rhombohedral BaTiO3, ε = +3% along [0001], all other strain components zero
functional: DFT-PBEsol
remark: doubtful
mean electron effective mass: 1.26 m_e
experimental value: unstrained BaTiO3 (P4mm): electron mass 6.5 m_e

ordered Cd0.75Hg0.25S [P-4m2]
functional: DFT-PBEsol
calculated smallest direct gap: 0.561 eV

chalcopyrite MgGeAs2
functional: DFT-PBEsol
shear modulus (Hill average): 24.84 GPa
Young's modulus (Hill average): 65.10 GPa
elastic constant C11: 85.70 GPa
elastic constant C12: 43.78 GPa
elastic constant C13: 47.65 GPa

ordered Sc0.5In0.5N [R-3m]
functional: DFT-PBEsol
lowest optical phonon at the zone centre (negative if imaginary): 133.2 cm⁻¹
mean electronic relative permittivity: 9.093
mean linear thermal expansion coefficient at 300 K: 9.219 10⁻⁶/K
thermal expansion coefficient across the c axis at 300 K: 8.977 10⁻⁶/K
thermal expansion coefficient along the c axis at 300 K: 9.702 10⁻⁶/K
mean Grüneisen parameter at 300 K: 1.925

ZrAl3 [Pm-3m], keeping the ZrIr3 lattice
functional: DFT (LDA)
lowest optical phonon at the zone centre (negative if imaginary): 250.9 cm⁻¹

NbMo [P4/mmm], 3 + 3 superlattice
functional: vdW-DF2
calculated band gap: 0.00 eV

ordered CaSe0.5S0.5 [P4/mmm]
functional: DFT-PBEsol
hole mass (harmonic mean over directions): 0.414 m_e
shear modulus (Hill average): 37.93 GPa
Young's modulus (Hill average): 92.93 GPa
highest zone-centre vibration of the computed cell: 224.5 cm⁻¹
energy of mixing from CaS and CaSe in the Fm-3m structure: 16.39 meV/atom
Poisson's ratio (Hill average): 0.225

GeC [R-3m], (0001) plane strained biaxially by +2.4%, remaining dimensions unchanged
functional: DFT-PBEsol
energy relative to the unstrained cell: 18.28 meV/atom
mean in-plane stress, positive in tension: 9.562 GPa

TiTaIr2 [P4/mmm]
functional: DFT (LDA)
volume: 14.9 Å³/atom

cubic BaF2
functional: DFT-PBEsol
calculated smallest direct gap: 6.846 eV
experimental value: smallest direct gap 11.0 eV (far-UV reflectance)

A15 V3Sb
functional: DFT-PBEsol
density: 7.892 g/cm³
mean distance to the nearest neighbour: 2.507 Å
lattice constant a: 4.871 Å
mean distance from the V site to its 14 nearest neighbours: 2.830 Å
experimental value: a = 4.92 Å (Cr3Si type (A15))

ordered Sc0.5Al0.5N [R3m], uniaxially strained by -1.6% along [1-100]
functional: BLYP
remark: doubtful: the k-points may have missed a band edge, or a crossing of bands
mean electron effective mass: 1.82 m_e

LaCu2 [P6/mmm], at 5 GPa
functional: DFT-r2SCAN
density of states within about 0.2 eV of the Fermi level: 0.566 states/eV per atom
mean Fermi velocity: 5.751 10⁵ m/s
Drude plasma energy (mean over directions): 5.464 eV
Drude plasma energy (in the basal plane): 5.862 eV
Drude plasma energy (along c): 4.565 eV
resistivity times mean free path, ρλ (mean over directions): 10.80 10⁻¹⁶ Ω m²

GaBSb2 [P-4m2]
functional: DFT (LDA)
volume: 22.1 Å³/atom

antifluorite Na2Te
functional: PBE+D3(BJ)
calculated band gap: 2.16 eV

ordered Mg0.75Cd0.25Te [Cm]
functional: DFT-PBE
volume: 34.8 Å³/atom